Calculated properties

HSE06 predicts that BaLaAuS₃ (Pnma) has a computed least direct gap of 2.53 eV, a computed band gap with spin-orbit coupling of 2.51 eV and a computed least direct gap with spin-orbit coupling of 2.51 eV.

HSE06 predicts that BaY₂GeN₄ (Cmcm) has a computed least direct gap of 1.91 eV and a computed band gap with spin-orbit coupling of 1.85 eV.

r2SCAN+rVV10 predicts that K₃Bi₂PuSe₆ (C2/m) has a computed least direct gap of 1.04 eV and a computed band gap with spin-orbit coupling of 0.60 eV.

HSE06 gives gamma-copper pyrovanadate a computed least direct gap of 3.50 eV.

HSE06 gives Rb₃U₂O₅F₂ (Cmcm) a computed least direct gap of 2.67 eV.

HSE06 gives Na3AgU2S6 (C2/m) a computed least direct gap of 2.26 eV.

HSE06 gives AgCuP2O6 (C2/c) a computed least direct gap of 3.37 eV and a computed band gap with spin-orbit coupling of 3.29 eV.

HSE06 predicts that Na₂Pd(SeO₃)₂ (C2/m) has a computed least direct gap of 3.48 eV and a computed band gap with spin-orbit coupling of 3.46 eV.

HSE06 gives FrZnNiF₆ (Imma) a computed least direct gap of 2.98 eV and a computed band gap with spin-orbit coupling of 2.94 eV.

HSE06 gives ZnCr₂SnO₆ (R3) a computed least direct gap of 4.14 eV and a computed band gap with spin-orbit coupling of 3.97 eV.

HSE06 predicts that Y3ScS6 (Pnnm) has a computed least direct gap of 1.38 eV and a computed band gap with spin-orbit coupling of 1.37 eV.

HSE06 gives Pb₂EuAtF₅ (P4/nmm) a computed least direct gap of 1.51 eV.

r2SCAN predicts that SrCuTiSe₃ (Cmcm) has a computed least direct gap of 0.51 eV.

HSE06 predicts that MgWF₆ (R3̄) has a computed least direct gap of 2.18 eV.

HSE06 predicts that Ca2FePtO6 (P21/c) has a computed least direct gap of 0.85 eV.

HSE06 gives Ag₂GeS₃ (Cmc2₁) a computed least direct gap of 1.80 eV and a computed band gap with spin-orbit coupling of 1.62 eV. Experiment gives it a smallest direct gap of 2.13 eV (powder, UV-vis diffuse reflectance) and an optical gap of 2.04 eV (extrapolated as for an indirect gap, at an unstated temperature, by diffuse reflectance, on a polycrystalline sample).

r2SCAN predicts that Sr₇TiN₆ (Pbcn) has a computed least direct gap of 1.92 eV.

HSE06 predicts that LiPuSe₂ (R3̄m) has a computed least direct gap of 2.20 eV.

HSE06 predicts that strontium molybdate (SrMoO₄) (P2₁/c) has a computed least direct gap of 5.79 eV and a computed band gap with spin-orbit coupling of 5.75 eV.

r2SCAN+rVV10 gives MgSb₆S₈I₄ (P1̄) a computed least direct gap of 1.83 eV and a computed band gap with spin-orbit coupling of 1.60 eV.

r2SCAN+rVV10 gives Cs₃SnPS₇ (P1̄) a computed least direct gap of 2.52 eV and a computed band gap with spin-orbit coupling of 2.45 eV.

HSE06 predicts that Na₂SrCeF₈ (I4̄m2) has a computed least direct gap of 4.76 eV, a computed band gap with spin-orbit coupling of 4.60 eV and a computed least direct gap with spin-orbit coupling of 4.61 eV.

HSE06 predicts that C₃₈H₈F₂₀Mo₂N₂O₈ (P1̄) has a computed least direct gap of 1.94 eV and a computed band gap with spin-orbit coupling of 1.93 eV.

r2SCAN+U gives BaFe₂(P₂O₇)₂ (C2/c) a computed least direct gap of 2.80 eV.

HSE06 predicts that HoTaO4 (P2/c) (remark: 4f levels left out) has a computed least direct gap of 6.13 eV, a computed band gap with spin-orbit coupling of 5.64 eV and a computed least direct gap with spin-orbit coupling of 6.05 eV.

HSE06 gives C₁₂H₁₁CdN₉O₃ (C2) a computed least direct gap of 3.92 eV and a computed band gap with spin-orbit coupling of 3.86 eV.

r2SCAN+rVV10 gives RbAgTcCl₆ (P3̄1c) a computed least direct gap of 1.52 eV.

HSE06 predicts that Ba₂CaReO₆ (P1̄) has a computed least direct gap of 1.33 eV.

HSE06 gives LaPu2O6 (Immm) a computed least direct gap of 0.14 eV.

HSE06 predicts that Ba₂Ge₂Te₅ (Pna2₁) has a computed least direct gap of 1.43 eV, a computed band gap with spin-orbit coupling of 1.30 eV and a computed least direct gap with spin-orbit coupling of 1.37 eV.

HSE06 predicts that K₃NaCr₂O₈ (C2/c) has a computed least direct gap of 4.48 eV and a computed band gap with spin-orbit coupling of 4.45 eV.

r2SCAN+rVV10 gives Rb₃YPu₂Te₆ (C2/m) a computed least direct gap of 0.69 eV and a computed band gap with spin-orbit coupling of 0.67 eV.